Simulation summary

Compound; Space group; Case; Method; Remark; Result; measured
cubic ZnRbF3; -; +1.5% biaxial strain in the (111) plane, other dimensions held; PBE; doubtful; directionally averaged hole effective mass (harmonic mean) 1.180 m₀; -
BeCu2Ni; No. 123; on the lattice of NiCu2Zn; PBE; -; "DOS near EF (about ±0.2 eV) 0.312 states/eV per atom; mean Fermi velocity ⟨vF⟩ 6.139 10⁵ m/s; largest on-site spin moment 0.000 μB"; -
CuAgO; No. 67; at 10 GPa; PBEsol; without LO-TO splitting; highest Γ-point phonon frequency 655 cm⁻¹; -
ZnCu2Ni; No. 123; -; PET-OMAD-S (machine-learned potential); -; atomic volume 11 Å^3/atom; volume 12.01 Å³/atom (diffraction)
simple cubic Sn; -; -; r2SCAN; -; "mass density 6.892 g/cm^3; average distance from each atom to its closest neighbor 3.058 Å; lattice parameter a 3.058 Å; mean Sn-site bond distance (CN = 6) 3.058 Å"; Sn (A5, I41/amd): density 7.3 g/cm³ (298 K)
GeSi2; No. 164; -1.2% uniaxial strain along [1-100]; PBE; -; directionally averaged hole effective mass (harmonic mean) 0.174 m₀; -
wurtzite InAs; No. 186; +2.4% biaxial strain in the (11-20) plane, other dimensions held; GFN1-xTB (tight binding); -; lowest zone-center optical phonon frequency (negative if imaginary) 26.89 cm⁻¹; -
SnAuCu6; No. 123; on the lattice of Cu6InSn; PBE; -; computed band-gap energy 0.0 eV; -
Cr2MgS4; No. 227; on the lattice of CdCr2S4; PBEsol; -; lowest zone-center optical phonon frequency (negative if imaginary) 120.2 cm⁻¹; -
ordered W0.5Mo0.5S0.75Se1.25; No. 8; -; GFN1-xTB (tight binding); -; me* 0.80 m₀; -
Al2O3; No. 148; -; HSEsol; -; computed band-gap energy 7.7 eV; Al2O3 (phase not stated): band gap 8.85 eV (perpendicular orientation)
GeSi6; No. 160; +2% biaxial strain in the (0001) plane; MACE-MPA-0 (machine-learned potential); -; atomic volume 21 Å^3/atom; -